Computed values

| compound | symmetry | system | theory | remark | result | experimental value |
|---|---|---|---|---|---|---|
| ordered SnSe<sub>0.75</sub>Te<sub>0.25</sub> | Cmmm, orthorhombic | -2.4% biaxial strain in the (010) plane | r2SCAN meta-GGA | - | maximum first-shell bond length around selenium 3.066 Å; relative change in the (010) interplanar spacing 0.368 % | - |
| Zr<sub>2</sub>PtSi<sub>2</sub> | Immm, orthorhombic | - | DFT (PBEsol) | - | lowest optical phonon frequency at Γ (imaginary shown as negative) 116.4 cm^-1 | - |
| WSnS<sub>4</sub> | Cm, monoclinic | - | DFT-LDA | doubtful: it includes the strain energy of another functional's geometry | enthalpy of formation -0.5 eV per atom | - |
| Ba<sub>2</sub>YFe<sub>3</sub>O<sub>8</sub> | P4/mmm, tetragonal | -2.25% biaxial strain in the (100) plane, other dimensions held | HSE06 hybrid DFT | - | calculated VBM–CBM gap 0.0 eV | - |
| RuCo<sub>5</sub> | Cmmm, orthorhombic | - | r2SCAN meta-GGA | - | enthalpy of formation 0.1 eV per atom | - |
| Zr<sub>2</sub>CrMnCo<sub>2</sub> | Cmcm, orthorhombic | -3% biaxial strain in the (100) plane | SevenNet-l3i5 (machine-learned potential) | - | total energy per atom referenced to zero strain 23.76 meV/atom; average in-plane stress (σ<sub>xx</sub> + σ<sub>yy</sub>)/2 (tensile > 0) -9.144 GPa | - |
| Ag2Cu5 | I4/mmm | - | mBEEF | doubtful: it includes the strain energy of another functional's geometry | enthalpy of formation 0.1 eV per atom | - |
| TaW<sub>6</sub>Ti | P4/mmm, tetragonal | - | HSE06 hybrid DFT | - | K<sub>0</sub> 285 GPa | - |
| GaAlAs2 | P-4m2 | +5.4% shear strain between [100] and [001] | GW (G₀W₀@PBE) | - | calculated direct band gap 1.563 eV | - |
| HfV3C3Si | R3m | on the lattice of HfTa3C3Si | r2SCAN+SOC | - | electronic density of states near the Fermi level (within about 0.2 eV) 0.788 states/eV per atom | - |
| Ge<sub>2</sub>PN<sub>3</sub> | P2<sub>1</sub>, monoclinic | - | revTPSS | - | strong-absorption onset (α = 10 μm⁻¹) 1.895 eV; optical reflectance for 589 nm light 35.76 %; RI at 589 nm 3.800; k at 589 nm 0.788; RI at 193 nm 2.265; k at 193 nm 1.899 | - |
| Pd<sub>2</sub>B | P6<sub>3</sub>/mmc, hexagonal | - | DFT (PBEsol) | - | cell volume per atom 12 Å³ per atom | Pd2B (Pnnm): volume = 12.47 Å³/atom (diffraction) |
| Sn5Pb4Si3 | P3m1 | - | r2SCAN meta-GGA | - | cell volume per atom 33 Å³ per atom | - |
| TiAlPt<sub>10</sub>P<sub>2</sub> | I4/mmm, tetragonal | - | optPBE-vdW | - | electronic density of states near the Fermi level (within about 0.4 eV) 0.463 states/eV per atom | - |
| C<sub>16</sub>H<sub>4</sub>F<sub>6</sub>P<sub>2</sub>Se<sub>2</sub> | P-1, triclinic | at 6 GPa | rVV10 | - | harmonic mean of the directional hole effective masses 1.380 m₀ | - |
| CoAu2AgIn | P3m1 | - | vdW-DF | - | net magnetization 0.2 μB/atom | - |
| C<sub>7</sub>H<sub>8</sub>Cl<sub>2</sub>O<sub>4</sub> | C2, monoclinic | at 4 GPa | r2SCAN0 | - | calculated VBM–CBM gap 6.2 eV | - |
| YSc<sub>2</sub>Sb<sub>3</sub> | I4/mmm, tetragonal | - | DFT (PBEsol) | without LO-TO splitting | highest phonon wavenumber at q = 0 (without LO–TO splitting) 214 cm^-1 | - |
| La<sub>2</sub>SbO<sub>2</sub> | I4/mmm, tetragonal | on the lattice of Y2SbO2 | BEEF-vdW | - | electronic density of states near the Fermi level (within about 0.2 eV) 0.169 states/eV per atom | - |
| HfNbS<sub>4</sub> | P2/m, monoclinic | - | PBEsol+DMFT | - | long-time d-shell moment in the paramagnet (maximum over sites) 0.207 μ_B; highest instantaneous on-site magnetic moment of the d electrons 1.674 μ_B; quasi-particle mass in units of the bare band mass 1.122 | - |
| FeCo3 | P4/mmm | on the lattice of FeRu3 | HSE06 hybrid DFT | - | electronic density of states near the Fermi level (within about 0.4 eV) 0.395 states/eV per atom; spin polarisation of the electronic states near the Fermi level -3.66 %; largest on-site spin moment 3.600 μ_B | - |
| 6H hexagonal perovskite Ba<sub>3</sub>SrTa<sub>2</sub>O<sub>9</sub> | - | at 3 GPa | B3PW91 | - | calculated VBM–CBM gap 6.0 eV | - |
| rutile-type palladium difluoride | P4<sub>2</sub>/mnm, tetragonal | - | r2SCAN meta-GGA | doubtful: a missing or small moment may come from starting with too little spin, or none | cell volume per atom 13 Å³ per atom | volume = 13.87 Å³/atom (diffraction) |
| Ni7Co | R-3m | on the lattice of Fe7Co | HSE06 hybrid DFT | - | electronic density of states near the Fermi level (within about 0.2 eV) 0.508 states/eV per atom; spin polarisation of the electronic states near the Fermi level -57.92 %; largest on-site spin moment 2.171 μ_B | - |
| Co (cobalt metal) | Fm-3m, cubic | - | r2SCAN-L | - | electronic density of states near the Fermi level (within about 0.2 eV) 1.070 states/eV per atom; ⟨v<sub>F</sub>⟩ 3.961 10⁵ m/s; spin polarisation of the electronic states near the Fermi level -74.23 %; largest on-site spin moment 1.729 μ_B; energy difference ΔE with respect to the Pm-3n phase -72.88 meV/atom | Co (cubic close-packed (fcc), nanocrystalline, Fm-3m): ordered moment = 1.8 μB (film, 21.6 nm, for Co, 300 K, SQUID magnetometry) |
| monoclinic Hf2TiMoO8 | C2/m, #12 | - | DFT (PBEsol) | - | electronic density of states near the Fermi level (within about 0.4 eV) 0.276 states/eV per atom; spin polarisation of the electronic states near the Fermi level 87.44 %; largest on-site spin moment 1.529 μ_B | - |
| VCrPt6 | P4/mmm | - | DFT (PBEsol) | - | net magnetization 0.5 μB/atom | - |
| TlPbIBr2 | Cmc21 | - | r2SCAN meta-GGA | - | enthalpy of formation -1.1 eV per atom | - |
| Cu8Ge | I4/mmm | - | PET-MAD-S 1.6 (machine-learned potential) | - | G<sub>Hill</sub> 50.33 GPa; polycrystalline Young's modulus (Hill) 133.4 GPa; c<sub>11</sub> 219.9 GPa; c<sub>12</sub> 52.30 GPa; c<sub>13</sub> 110.1 GPa; c<sub>33</sub> 161.6 GPa | - |
| ZrRhAgSn | F-43m | - | BLYP | - | electronic density of states near the Fermi level (within about 0.2 eV) 0.382 states/eV per atom; ⟨v<sub>F</sub>⟩ 2.877 10⁵ m/s | - |
| Pb<sub>2</sub>SnZrO<sub>6</sub> | P4/mmm, tetragonal | - | MACE-MPA-0 (machine-learned potential) | - | enthalpy of formation -2.0 eV per atom | - |
| ordered Nb<sub>3</sub>Al<sub>0.5</sub>Ga<sub>0.5</sub> | Pm-3, cubic | - | r2SCAN meta-GGA | - | volumetric mass density 7.874 g cm⁻³; mean nearest-neighbour distance 2.635 Å; length of lattice vector a 5.167 Å; avg. NN distance at the Ga site (12 neighbors) 2.896 Å | - |